First-principles data

Calculations on Ir3Ru [Cmmm] with vdW-DF-cx yield a volume of 14.0 Å³/atom.
Measurements on unstrained Sn (I41/amd) find a volume of 27.05 Å³/atom (diffraction). With GFN1-xTB (tight binding), we obtain for beta-Sn [I41/amd] (-1.2% uniaxial strain along [100]) (remark: doubtful) a volume of 23.2 Å³/atom.
Calculations on Nb2HfC2 [C2/m] with HSE06 hybrid DFT yield a volume of 13.7 Å³/atom.
Calculations on MgZrAuAg [F-43m] with WC yield a volume of 18.4 Å³/atom.
Calculations on BiCa4Te2Br [I4/mmm] with DFT (PBEsol) yield a volume of 31.0 Å³/atom.
With SCAN, we obtain for SnFeMnTa [F-43m] a volume of 14.0 Å³/atom.
With r2SCAN meta-GGA, we obtain for ZnMgO2 [R-3m] a volume of 9.5 Å³/atom.
Calculations on HgZn3Mg4As4 [P1] with r2SCAN meta-GGA yield a volume of 21.0 Å³/atom.
With CHGNet 0.3.0+D3(BJ) (machine-learned potential), we obtain for InAl3Se4 [P63mc] (at 4.5 GPa) a volume of 22.1 Å³/atom.
With r2SCAN meta-GGA, we obtain for CdSiP2 chalcopyrite a volume of 21.2 Å³/atom.
With Stillinger-Weber (force field), we obtain for Zn5S3Te2 [C2] a volume of 23.3 Å³/atom.
With r2SCAN meta-GGA, we obtain for SnHg2CdTe4 [I-4] a volume of 38.1 Å³/atom.
Measurements on unstrained Si3N4 (P63/m) find a volume of 10.40 Å³/atom (295 K, diffraction). Calculations on beta-Si3N4 [P63/m] (-0.75% uniaxial strain along [11-20]) with r2SCAN meta-GGA yield a volume of 10.4 Å³/atom.
Calculations on SrSb2 [P2_1/m] with HISS yield a volume of 32.4 Å³/atom.
In the lab, unstrained CoSi2 (Fm-3m) shows a volume of 12.87 Å³/atom (diffraction). Calculations on fluorite-type CoSi2 [Fm-3m] (-1% biaxial strain in the (001) plane) with PET-OMAD-S (machine-learned potential) yield a volume of 12.4 Å³/atom.
With PET-OMAD-S (machine-learned potential), we obtain for Sr3NF3 [Pm-3m] a volume of 19.0 Å³/atom.
Calculations on Ir2PdSi2 [P4/mbm] with SevenNet-0 (machine-learned potential) yield a volume of 14.1 Å³/atom.
Calculations on CdMg3S4 [P-43m] (-0.75% uniaxial strain along [001]) with PET-OMAD-S (machine-learned potential) yield a volume of 23.0 Å³/atom.
With DFT (PBEsol), we obtain for YLa3O [Pm-3m] a volume of 26.4 Å³/atom.
Calculations on YRuAl2 [Cmcm] with DFT (PBEsol) yield a volume of 18.4 Å³/atom.
With HSE03, we obtain for In2PAs [R3m] a volume of 27.2 Å³/atom.
With HSE06 hybrid DFT, we obtain for Li2SOH2 [Pmn2_1] a volume of 11.1 Å³/atom.
With DFT (PBEsol), we obtain for InBSb2 [P-4m2] (+0.8% uniaxial strain along [001]) a volume of 25.4 Å³/atom.
With HSE06 hybrid DFT, we obtain for CaSrSb2O4Cl2 [Amm2] a volume of 18.2 Å³/atom.